Calculated properties

Rb3Co2F7 (Fmm2) | r2SCAN | net magnetic moment: 0.50 μB/atom
2H-silver nickelate (P6₃/mmc, No. 194), lattice parameters set to AuNiO₂ values | RPBE | net magnetic moment: 0.25 μB/atom
WReSe₃Te (Imm2, No. 44) | r2SCAN+rVV10 | net magnetic moment: 0.15 μB/atom
cubic perovskite barium ruthenate (Pm3̄m, No. 221) | PBEsol (remark: doubtful) | net magnetic moment: 0.22 μB/atom; vs experiment: saturation moment per atom 0.16 μB (3C cubic perovskite)
CoPtNi (P3m1, No. 156), +0.75% [112̄0] uniaxial strain | PBEsol | net magnetic moment: 0.89 μB/atom
RbCoFeF6 (C2/m) | r2SCAN | net magnetic moment: 0.33 μB/atom
Tl₂Pb₂FeO₆ (I4/mmm, No. 139) | vdW-DF-cx | net magnetic moment: 0.32 μB/atom
ReSbBr (P6̄m2, No. 187) | PBE+rVV10L | net magnetic moment: 0.20 μB/atom